Calculated properties

Au<sub>6</sub>CdAs in Pmm2, orthorhombic by DFT-r2SCAN -> atomic volume 18.0 A^3/atom
YPdGa in P-62m, hexagonal by r2SCAN-L -> atomic volume 19.7 A^3/atom
LiH3N3C3Se3Cl in R3m by r2SCAN+D3(BJ) -> atomic volume 17.6 A^3/atom
C5H7Cl2N5 in Pnma by SevenNet-0+D3(BJ) (machine-learned potential) -> atomic volume 10.7 A^3/atom [experimental value: volume 10.73 Å³/atom (150 K, diffraction)]
Ga2AlAs2P in P3m1 by DFT-r2SCAN -> atomic volume 21.9 A^3/atom
Hg<sub>3</sub>Zn<sub>3</sub>SSe<sub>5</sub> in P3m1, trigonal, (0001) biaxial strain, ε = +1.2% by GAM -> atomic volume 28.5 A^3/atom
ordered CdS<sub>0.6</sub>Se<sub>0.2</sub>Te<sub>0.2</sub> in R3m, rhombohedral by DFT-PBEsol -> atomic volume 21.6 A^3/atom
In<sub>5</sub>N<sub>3</sub>As<sub>2</sub> in C2, monoclinic by r2SCAN+D3(BJ)-ATM+SOC -> atomic volume 19.6 A^3/atom
PbP<sub>2</sub>O<sub>6</sub> in P-31m, trigonal, under 7.5 GPa pressure by DFT-PBEsol -> atomic volume 10.6 A^3/atom [experimental value: PbP2O6 (P21/c) at ambient pressure: volume 13.91 Å³/atom (diffraction)]
InAuSn in I4/mmm by DFT-r2SCAN -> atomic volume 23.3 A^3/atom
Ga<sub>2</sub>AlN<sub>2</sub>P in P6<sub>3</sub>mc, hexagonal, -1.5% strain applied along the [1-100] axis by r2SCAN+rVV10 -> atomic volume 13.8 A^3/atom
ζ-Fe2N-type CV<sub>2</sub>, -1% strain applied along the [100] axis by PET-OMAD-S (machine-learned potential) -> atomic volume 10.6 A^3/atom [experimental value: unstrained CV2 (Pbcn): volume 10.99 Å³/atom (diffraction)]
Cd<sub>2</sub>Zn<sub>4</sub>STe<sub>2</sub>Se<sub>3</sub> in Cm, monoclinic, (001) biaxial strain, ε = -2% by PET-MAD-S 1.6 (machine-learned potential) -> atomic volume 25.3 A^3/atom
GeHfO<sub>3</sub> in Pm-3m, cubic, under 12 GPa pressure by DFT-PBEsol -> atomic volume 12.7 A^3/atom
Mo<sub>3</sub>Al<sub>4</sub> in I4/mmm, tetragonal by DFT-PBEsol -> atomic volume 15.1 A^3/atom
C<sub>6</sub>H<sub>14</sub>O<sub>5</sub> in C2, monoclinic, under 4.5 GPa pressure by r2SCAN+D3(BJ) -> atomic volume 6.5 A^3/atom [experimental value: C6H14O5 (C2) at ambient pressure: volume 7.92 Å³/atom (296 K, diffraction)]
ThTlAuSe<sub>3</sub> in Cmcm, orthorhombic by DFT-r2SCAN -> atomic volume 28.3 A^3/atom
α-nitrogen (N), under 1 GPa pressure by rev-vdW-DF2 (remark: doubtful: the pseudopotential, basis or grid may have caused an error) -> atomic volume 17.8 A^3/atom
W<sub>2</sub>B in I4/mcm, tetragonal, under 3 GPa pressure by DFT-HSE06 -> atomic volume 12.1 A^3/atom [experimental value: W2B (I4/mcm) at ambient pressure: volume 12.26 Å³/atom (diffraction)]
AuAgBr<sub>5</sub> in C2/m, monoclinic, (100) biaxial strain, ε = +0.8% by r2SCAN+D3(BJ) -> atomic volume 32.1 A^3/atom
CaCoSb<sub>2</sub> in P4/nmm, tetragonal by DFT-PBEsol -> atomic volume 22.3 A^3/atom
BaBiSe2F in P4/nmm by SevenNet-0 (machine-learned potential) -> atomic volume 27.9 A^3/atom
FeCu<sub>7</sub> in Fm-3m, cubic by DFT-PBEsol -> atomic volume 11.5 A^3/atom
CrS in P6<sub>3</sub>/mmc, hexagonal by DFT-r2SCAN (remark: not the ground state) -> atomic volume 16.7 A^3/atom [experimental value: volume 14.81 Å³/atom (diffraction)]